Compound & Space group & Case & Method & Remark & Result & observed \\
\hline
monoclinic MgMnF4 (001) & C2/c, No. 15 & thickness t = 3.6 Å & r2SCAN & - & ionization energy 6.36 eV & - \\
tetragonal HfCoSi (100) & P4/nmm, No. 129 & thickness t = 9.2 Å & r2SCAN+rVV10 & - & density of states within about 0.2 eV of the Fermi level 0.634 states/eV per atom & - \\
monoclinic MnGa2O4 (manganese gallate) & C2/m, No. 12 & (110) facet, thickness t = 8.6 Å & HSE06 & not the ground state & magnetic moment 0.71 μB per atom & - \\
tetragonal Co2NbGe2 & I4/mmm, No. 139 & - & r2SCAN & - & volume 13.7 Å³ per atom & - \\
hexagonal SrMgCu2 & P63/mmc, No. 194 & neutral Cu_i, relative to the pure elements, supercell of 32 atoms & r2SCAN & - & formation energy 0.81 eV & - \\
SrPtAuSn2 & - & slab cut parallel to the (100) plane, thickness: approx. 9 Å, indexing: ordered cell, substitution: Ge for outermost Sn & WC & - & work function 3.74 eV & - \\
orthorhombic BaO6Cl2 & Fdd2, No. 43 & - & DD-r2SCANH & - & computed widest gap near the Fermi level 9.837 eV; computed gap between filled and empty levels 9.837 eV & - \\
trigonal Mg3Y3Rh2Zn & P31m, No. 157 & Lu_Y, 1-in-9 replacement & r2SCAN & - & substitution energy 0.05 eV & - \\
monoclinic Y2Fe2CSn2 (010) & C2/m, No. 12 & thickness t = 6.1 Å & PBEsol & - & mean distance to the nearest neighbour 2.168 Å; distance between the film's outermost nuclei 4.516 Å; shortest distance between two atoms 1.727 Å & - \\
orthorhombic Mg2YAu & Cmcm, No. 63 & - & PET-OMAD-S (machine-learned potential) & - & bulk modulus 60 GPa & - \\
orthorhombic MgSc5Cu3Ni3 & Imm2, No. 44 & - & r2SCAN+rVV10 & - & density of states within about 0.4 eV of the Fermi level 0.624 states/eV per atom & - \\
orthorhombic TiIrRhAl & Imm2, No. 44 & - & PBEsol & - & density of states within about 0.4 eV of the Fermi level 0.343 states/eV per atom; shear modulus (Hill average) 115.2 GPa; Young's modulus (Hill average) 296.9 GPa; Poisson's ratio (Hill average) 0.288; longitudinal speed of sound in a polycrystal 5.933 km/s; transverse speed of sound in a polycrystal 3.237 km/s & - \\
trigonal PdAu3In3Sn3 & P3m1, No. 156 & neutral V_Sn (4-fold site), calculated in a cell of 30 atoms & HISS & doubtful & density of states within about 0.4 eV of the Fermi level 0.311 states/eV per atom & - \\
orthorhombic Hg3Zn2SeTe4 (010) & Imm2, No. 44 & thickness t = 4.4 Å & PET-OMAD-S (machine-learned potential) & - & surface energy 0.19 J/m² & - \\
Cu2MoCl6 & R3 & sheet, 1 layer & r2SCAN & doubtful: it includes the strain energy of another functional's geometry & formation energy -0.88 eV per atom & - \\
monoclinic Ta2MoW2CrN6 & C2/m, No. 12 & - & PET-OMat-S (machine-learned potential) & - & formation energy -0.58 eV per atom & - \\
thortveitite (scandium disilicate) & C2/m, No. 12 & - & SG4 & - & computed widest gap near the Fermi level 4.402 eV; computed gap between filled and empty levels 4.402 eV & - \\
stannite Cu2ZnGeTe4 & - & Pb_Ge, 1-in-4 replacement & BEEF-vdW & - & substitution energy 0.16 eV & - \\
trigonal Sc9Bi3C2N & P-3m1, No. 164 & - & r2SCAN & - & density 6.344 g/cm³; mean distance to the nearest neighbour 2.452 Å; lattice constant a 6.415 Å; lattice constant c 7.855 Å; mean distance from N to its 6 nearest neighbours 2.257 Å; mean distance from C to its 6 nearest neighbours 2.273 Å & - \\
tetragonal Y2NiZn (110) & P4/mmm, No. 123 & thickness t = 9.7 Å & HSE06 & - & computed band gap 0.00 eV & - \\
monoclinic Mg2Au3Ag4 & C2/m, No. 12 & - & WC & doubtful: it includes the strain energy of another functional's geometry & formation energy -0.29 eV per atom & - \\
cubic TiCoNiZn & F-43m, No. 216 & - & HSE06 & - & density of states within about 0.4 eV of the Fermi level 0.575 states/eV per atom & - \\
SiWO5 & C2/c & - & rev-vdW-DF2+U & - & computed widest gap near the Fermi level 2.466 eV; computed gap between filled and empty levels 2.466 eV & - \\
tetragonal Sr2Ag3AlSn4 & P-4m2, No. 115 & - & HSE06 & - & density of states within about 0.4 eV of the Fermi level 0.224 states/eV per atom & - \\
cubic IrSn2 & Fm-3m, No. 225 & - & PBEsol & - & volume 21.3 Å³ per atom & volume 21.22 Å³/atom (diffraction) \\
orthorhombic Hf3NiGe2 (100) & Pnma, No. 62 & thickness t = 15.9 Å & r2SCAN & - & work function 4.25 eV & - \\
TiWNi2Si2 & P21/m & (010) surface, 9.0 Å film & PBEsol & - & surface energy 2.86 J/m² & - \\
monoclinic AsS2 & P21, No. 4 & - & r2SCAN+D3(BJ) & - & formation energy -0.20 eV per atom & - \\
tetragonal CdIn2GeN4 & I-42m, No. 121 & - & rSCAN & - & electron effective mass 0.07 electron masses & - \\
Ba2SiS4 & Ama2 & - & PET-OMat-S (machine-learned potential) & - & volume 29.3 Å³ per atom & - \\
tetragonal ThRuSi3 & I4mm, No. 107 & - & PET-OMat-S (machine-learned potential) & - & volume 17.8 Å³ per atom & - \\
Hf2CrIn & P4/mmm & - & PBEsol+SOC & - & density of states within about 0.2 eV of the Fermi level 0.745 states/eV per atom & - \\